Task: estimate the PBEsol result for Li5Cl4Br (I4/mmm) (at 4 GPa).
Answer: lowest optical phonon at the zone centre (negative if imaginary) 68.76 cm⁻¹

Q: What does PBEsol give for monoclinic TiMo3N4 (P2/m)?
A: The formation energy is -0.94 eV per atom.

Q: What does PBEsol give for tetragonal Ba2SnTiO6 (P4/mmm) (+0.5% biaxial strain in the (110) plane) (remark: doubtful)?
A: The hole mass (harmonic mean over directions) is 1.146 m_e.

Task: estimate the PBE+U result for monoclinic Gd2Mn3Sb4S12 (Cm).
Answer: magnetic moment 0.43 μB per atom

Experiment gives SrSnO3 (Pnma) at ambient pressure a volume of 13.13 Å³/atom (diffraction).
Q: What does PW91 give for cubic strontium stannate (at 7.5 GPa)?
A: The volume is 13.1 Å³ per atom.

Q: What does PET-MAD-S 1.6 (machine-learned potential) give for SnSi4C5 (R3m)?
A: The bulk modulus is 196 GPa.

Q: What does r²SCAN give for TaIrO4 (P21/c)?
A: The electron effective mass is 0.87 electron masses.

As measured, Au (Fm-3m) has a C44 of 42 GPa (fcc, 298 K), a Poisson's ratio of 0.44 (fcc), a longitudinal speed of sound of 3.24 km/s (approximate), a transverse speed of sound of 1.2 km/s (polycrystal, 295 K) and a Debye temperature of 175 K (from electrical resistivity).
Q: What does PBEsol give for face-centered cubic gold?
A: The elastic constant C44 is 37.68 GPa, the Poisson's ratio (Hill average) is 0.430, the longitudinal speed of sound in a polycrystal is 3.313 km/s, the transverse speed of sound in a polycrystal is 1.157 km/s and the elastic Debye temperature is 151.5 K.

Q: What does PBE give for tetragonal Sr2ZrRuO6 (I4/m) (-1% uniaxial strain along [001])?
A: The magnetic moment is 0.20 μB per atom.

Q: What does PBE give for orthorhombic GaAlNSb (Pmc21) (on the lattice of GaAlNAs)?
A: The density of states within about 0.2 eV of the Fermi level is 0.154 states/eV per atom.

Q: What does PBE give for Pb2MoWO8 (I-4) (-3% uniaxial strain along [110]) (remark: doubtful)?
A: The electron effective mass is 1.31 electron masses.

Task: estimate the PBEsol result for monoclinic PbSi4Ge5 (Cm).
Answer: formation energy 0.11 eV per atom

As measured, unstrained Co2MnSi (Fm-3m) has a Debye temperature of 520 K (calorimetric, low-temperature specific heat).
Q: What does r²SCAN give for full-Heusler Co2MnSi (on the lattice of Co2MnGa)?
A: The elastic Debye temperature is 571.2 K.

Q: What does PBE give for fluorite-type CoSi2 (Fm-3m) (+2.4% biaxial strain in the (001) plane)?
A: The density of states within about 0.2 eV of the Fermi level is 0.362 states/eV per atom, the mean Fermi velocity is 7.080 10⁵ m/s, the energy relative to the unstrained cell is 8.618 meV/atom and the mean in-plane stress, positive in tension is 4.691 GPa.

As measured, Mo2Se3Te (alloy, P63/mmc) has an optical gap of 1.42 eV (1 layer, photoluminescence peak).
Q: What does PBEsol give for orthorhombic Mo2Se3Te (Pmn21)?
A: The calculated band gap is 0.68 eV.

Q: What does rev-vdW-DF2 give for monoclinic potassium metasilicate (K2SiO3) (C2/c) (on the lattice of K2CO3)?
A: The electron effective mass is 0.53 electron masses.